Calculated properties

Calculations on Ru4Zn2AlGe (space group P4/mmm) with SevenNet-l3i5 (machine-learned potential) (remark: without LO-TO splitting) yield a top optical phonon of 264 cm-1.
Calculations on Rb2YGaBr6 (space group R-3) with vdW-DF3-opt1 yield a calculated smallest direct gap of 3.027 eV.
Calculations on Pb4Cd2S3Se3 (space group C2/m) with hybrid DFT (HSE06) yield a calculated band gap of 0.95 eV.
Calculations on Hf2BSe (space group R3m) with MACE-MPA-0 (machine-learned potential) yield a lowest optical phonon at the zone centre (negative if imaginary) of 106.4 cm⁻¹.
With DFT (PBEsol), we obtain for CdBeZn2S4 (space group P3m1) (+2.25% shear strain between [1-100] and [0001]) a lowest optical phonon at the zone centre (negative if imaginary) of 42.84 cm⁻¹, a mean electronic relative permittivity of 5.970 and a long-wavelength refractive index (mean over directions) of 2.443.
Calculations on CuInTe2 (space group I-42d) (-1% uniaxial strain along [100]) with r2SCAN+SOC yield an energy relative to the unstrained cell of 0.346 meV/atom and a uniaxial stress, positive in tension of -0.361 GPa.
Calculations on MoNb2N3 (space group Cm) with DFT (PBEsol) yield a lowest optical phonon at the zone centre (negative if imaginary) of 215.6 cm⁻¹, an electron-phonon coupling constant λ of 0.444 and an electrons' mean free path at 300 K of 5.942 nm.
With PET-OMat-S (machine-learned potential), we obtain for Ba2SrRuO6 (space group I4/m) (-1.5% biaxial strain in the (001) plane) (remark: not the ground state) an energy relative to the unstrained cell of 4.109 meV/atom and a mean in-plane stress, positive in tension of -2.805 GPa.
Calculations on Pb4CdSTe4 (space group R3m) with DFT (LDA) yield an energy of formation of -0.39 eV/atom.
With DFT (r2SCAN), we obtain for TeSe2 (space group P41212) a volume of 31.9 Å³/atom.
With DFT (LDA), we obtain for BeZnSeTe (space group P3m1) (at 1 GPa) a volume of 21.1 Å³/atom.
With mBEEF, we obtain for La2CSe (space group P63/mmc) a hole mass (harmonic mean over directions) of 0.706 m_e.
With BEEF-vdW, we obtain for Y3InO (space group Pm-3m) (on the lattice of Y3AlO) a calculated band gap of 0.00 eV.
Calculations on Sc4FeRu3 (space group Im-3m) with PBEsol+SOC yield a density of states within about 0.4 eV of the Fermi level of 1.012 states/eV per atom, a largest spin moment on one atom of 1.663 μB, a largest orbital moment on one atom, in size of 0.114 μB and an energy of mixing from ScFe and ScRu in the Pm-3m structure of -2.364 meV/atom.
With PET-OMat-S (machine-learned potential), we obtain for Co3PtSi4 (space group R3) (remark: without LO-TO splitting) a top optical phonon of 393 cm-1.
With SCAN+rVV10, we obtain for CuNbF6 (space group Fm-3m) a mean electron mass of 3.50 m_e.
Calculations on Pt3Se2S6 (space group P1) with DFT (r2SCAN) yield an energy of formation of -0.20 eV/atom.
Calculations on CsSnGaF6 (space group P1) (-1.2% uniaxial strain along [001]) with DFT (PBEsol) yield a lattice constant a of 5.664 Å, a lattice constant b of 5.701 Å, a lattice constant c of 5.742 Å, a density of 4.417 g/cm³, a longest distance from F to its first shell of neighbours of 2.208 Å and a mean transverse strain of 0.225 %.
Calculations on HgO (space group R3m) (on the lattice of CdO) with PET-OMAD-S (machine-learned potential) yield a lowest optical phonon at the zone centre (negative if imaginary) of -27.87 cm⁻¹.
Experimentally, In0.6Al0.4P (alloy, P63mc) has a band gap of 2.23 eV (nanostructure, 300 K, photoluminescence). With DFT (r2SCAN), we obtain for ordered In0.6Al0.4P (space group I-4m2) (-1% biaxial strain in the (001) plane) a calculated band gap of 1.67 eV.
Calculations on AgCuF6 (space group R-3) with DFT (PBEsol) yield a net moment of 0.00 μB/atom.
Calculations on Ba2GaO3Cl (space group P4/nmm) with BEEF-vdW yield a hole mass (harmonic mean over directions) of 1.734 m_e.
With AM05, we obtain for K2CdSnBr6 (space group R3) a volume of 34.6 Å³/atom.
Calculations on InGa2Al2N5 (space group Imm2) with PET-OMAD-S (machine-learned potential) yield an elastic Debye temperature of 599.8 K.